First-principles data

## Sr₂ThCu₂S₅ (C2/m, no. 12)
r2SCAN meta-GGA results
remark: without LO-TO splitting
top optical phonon: 341 cm-1

## VWRhNi (Pmmm, no. 47)
DFT (PBEsol) results
remark: without LO-TO splitting
top optical phonon: 278 cm-1

## SrNiSeO₆ (P312, no. 149)
DFT (PBEsol) results
remark: without LO-TO splitting
top optical phonon: 699 cm-1

## CuGaSn (Fmmm, no. 69)
DFT (PBEsol) results
remark: without LO-TO splitting
top optical phonon: 190 cm-1

## BaGa₂Te₄ (Cccm, no. 66), on the lattice of SrGa2Te4
PET-OMat-S (machine-learned potential) results
remark: without LO-TO splitting
top optical phonon: 228 cm-1

## Al₃PAsSb (P3m1, no. 156)
r2SCAN meta-GGA results
remark: without LO-TO splitting
top optical phonon: 423 cm-1

## PdAl₂ (Fm3̄m, no. 225)
EAM (force field) results
remark: without LO-TO splitting
top optical phonon: 210 cm-1

## Ni₂Cu₂Al (I4/mmm, no. 139), +2% biaxial strain in the (001) plane, other dimensions held
r2SCAN meta-GGA results
remark: without LO-TO splitting
top optical phonon: 314 cm-1

## CdO (R3m), +2% uniaxial strain along [0001]
DFT (PBEsol) results
remark: without LO-TO splitting
top optical phonon: 452 cm-1
lab value: unstrained CdO (rocksalt, Fm-3m): highest zone-centre phonon 262 cm⁻¹ (infrared measurements)

## AlB₃P₂As₂ (P3m1, no. 156), -1% biaxial strain in the (0001) plane
PET-OMat-S (machine-learned potential) results
remark: without LO-TO splitting
top optical phonon: 732 cm-1

## PtPb2 (Fm-3m)
HSE06 hybrid DFT results
remark: without LO-TO splitting
top optical phonon: 102 cm-1

## Sc₃InAl₂N₆ (P3m1, no. 156)
PET-OMAD-S (machine-learned potential) results
remark: without LO-TO splitting
top optical phonon: 685 cm-1

## La₆Al₂O (Fm3̄m, no. 225)
HSE06 hybrid DFT results
remark: without LO-TO splitting
top optical phonon: 303 cm-1

## TiPt₅P (P4/mmm, no. 123)
HSE06 hybrid DFT results
remark: without LO-TO splitting
top optical phonon: 354 cm-1

## PtLiAgSb (F4̄3m, no. 216), on the lattice of PtPdAgSb
HSE06 hybrid DFT results
remark: without LO-TO splitting
top optical phonon: 291 cm-1

## LiCuAl₂Se₄ (I4̄, no. 82)
DFT-LDA results
remark: without LO-TO splitting
top optical phonon: 394 cm-1